DD-r²SCANH gives CSe2 in Cmce (at 3 GPa) a calculated band-gap energy of 2.2 eV.
rSCAN predicts that BaFeSO₆ in #149 has a calculated band-gap energy of 0.9 eV.
DFT (PBEsol) predicts that Mn₂Zn₅Ga in #55 has a calculated band-gap energy of 0.0 eV.
HISS gives MoP₂ in #36 a calculated band-gap energy of 0.0 eV. In experiments on it, the band gap is 0 eV (orthorhombic Cmc21, metallic, no gap).